Crystal, Symmetry, Case, Method, Remark, Static dielectric constant κ, experiment
Ruddlesden-Popper Ba2O4Zr, "I4/mmm, no. 139", at 6 GPa, r²SCAN+D3(BJ), -, 27.2, -
CuFrO2, "Cmcm, no. 63", -, r2SCAN meta-GGA, -, 7.2, -
Ca2Ta2O7, Fd-3m, -, r2SCAN meta-GGA, doubtful: two programs disagree under PBEsol, 62.7, "Ca2Ta2O7 (monoclinic weberite polytype): static permittivity = 22.6 (ceramic, microwave frequency, corrected for porosity)"
Ga2Se2Te, "I41md, no. 109", +1.5% biaxial strain in the (100) plane, r2SCAN meta-GGA, -, 8.7, -
Li2O (dilithium oxide), "P42/mnm, no. 136", -1.2% biaxial strain in the (110) plane, GGA-PBEsol, -, 7.4, "Li2O (Fm-3m): static permittivity = 8.06 (by infrared reflectivity, on a single crystal)"
CsKSe, "R-3m, no. 166", -, r2SCAN meta-GGA, -, 6.2, -
CaCdF6Hg, "Imm2, no. 44", -, GGA-PBEsol, -, 9.5, -
Ba2CI2N2, "C2/m, no. 12", -, GGA-PBEsol, -, 9.3, -